Calculated properties

AuLiF6 [R-3], -1.6% biaxial strain in the (0001) plane
functional: PBEsol
average volume per atom: 12 A^3/atom

Zr2CB [P4/mmm]
functional: LDA
density of states N(E) averaged over approximately EF ± 0.2 eV: 0.353 states/eV per atom
average electron speed at the Fermi level: 6.833 10⁵ m/s

P2O3 [Pccn]
functional: PBE
average volume per atom: 15 A^3/atom
experiment: P2O3 (P21/m): volume = 16.60 Å³/atom (diffraction)

Ga2InN2As [I-4m2]
functional: PBE
average volume per atom: 17 A^3/atom

MoWO6 [Pmm2], +1% biaxial strain in the (010) plane
functional: PET-OMat-S (machine-learned potential)
E_strained − E_unstrained: 3.281 meV/atom
⟨σ∥⟩ (tension positive): 3.551 GPa

Al3BN4 [P-43m], +1.2% biaxial strain in the (001) plane
functional: PBEsol
average volume per atom: 9 A^3/atom

SnLiSr [P63/mmc], +1% biaxial strain in the (0001) plane
functional: PBEsol
average volume per atom: 28 A^3/atom

Al6CuPt2Ti3 [Imm2], +2% biaxial strain in the (010) plane
functional: LDA
density of states N(E) averaged over approximately EF ± 0.4 eV: 0.536 states/eV per atom
E_strained − E_unstrained: 8.236 meV/atom
⟨σ∥⟩ (tension positive): 4.420 GPa

Mn2Rb2Ge2O7 [P-31m]
functional: r2SCAN
calculated E_CBM − E_VBM over the mesh k-points only (may exceed the true Eg, taken as 0 if below 0.1 eV): 1.80 eV

cubic perovskite SnPbO3 [Pm-3m]
functional: PBEsol
minimum optical phonon frequency ω_min at the Γ point (imaginary modes negative): -114.2 1/cm

2H-CuInO2 [P63/mmc], +3.6% biaxial strain in the (0001) plane, other dimensions held
functional: PET-OMAD-S+D3(BJ) (machine-learned potential)
E_strained − E_unstrained: 26.60 meV/atom
⟨σ∥⟩ (tension positive): 8.125 GPa

CuAgCl2 [P3m1], -2.4% biaxial strain in the (0001) plane
functional: PET-OMat-S (machine-learned potential)
remark: without LO-TO splitting
highest optical phonon frequency at Γ: 256 1/cm